DFT results

When PbH3BrClF (No. 62) (4 GPa) is calculated with r2SCAN+D3(BJ), the volume is 15.7 Å³/atom.
We ran DFT (PBEsol) on AgF2H (R-3m) and found that its volume is 13.8 Å³/atom.
We ran AM05 on Sn5Ag3 (No. 47) and found that its volume is 22.7 Å³/atom.
We ran DFT (r2SCAN) on ordered Ga0.125Sc0.875N (No. 166) and found that its volume is 11.2 Å³/atom.
We ran PET-MAD-S 1.6 (machine-learned potential) on Ag10AuPt (No. 8) and found that its volume is 17.3 Å³/atom.
When beta-Ca3N2 is calculated with N12, the volume is 17.7 Å³/atom.
When GeClF3 (No. 36) (3 GPa) is calculated with DFT (LDA), the volume is 14.5 Å³/atom.
When ZnNiCo2Sc4 (No. 166) is calculated with hybrid DFT (HSE06), the volume is 16.0 Å³/atom.
We ran HSE06+D3 on C20H28Br2O4 (No. 14) (4 GPa) and found that its volume is 7.9 Å³/atom. As measured, C20H28Br2O4 (P21/c) at ambient pressure has a volume of 9.72 Å³/atom (100 K, diffraction).
When Al3Pt2Nb (No. 123) is calculated with rMS-RPBEl, the volume is 15.2 Å³/atom.
When Sn2SO5 (No. 114) is calculated with DFT (PBEsol), the volume is 16.9 Å³/atom.
When 1T-NbSe2 (No. 164) (uniaxial strain ∥ [1-100]: +2.4%) is calculated with rVV10, the volume is 22.9 Å³/atom. As measured, unstrained NbSe2 (P-6m2) has a volume of 21.56 Å³/atom (diffraction).
When PtSSe (No. 156) is calculated with r2SCAN+D3(BJ), the volume is 19.8 Å³/atom.
We ran r2SCAN+SOC on Mg2NbZr3C2 (No. 156) (ordered P3m1 structure with 17% unlike-atom pairs) and found that its volume is 18.3 Å³/atom.
We ran DFT (LDA) on GaPd2Mn (No. 139) and found that its volume is 13.6 Å³/atom.
We ran SevenNet-l3i5 (machine-learned potential) on RuPt2Ni2Ga5 (P4mm) (at 6 GPa) and found that its volume is 13.4 Å³/atom.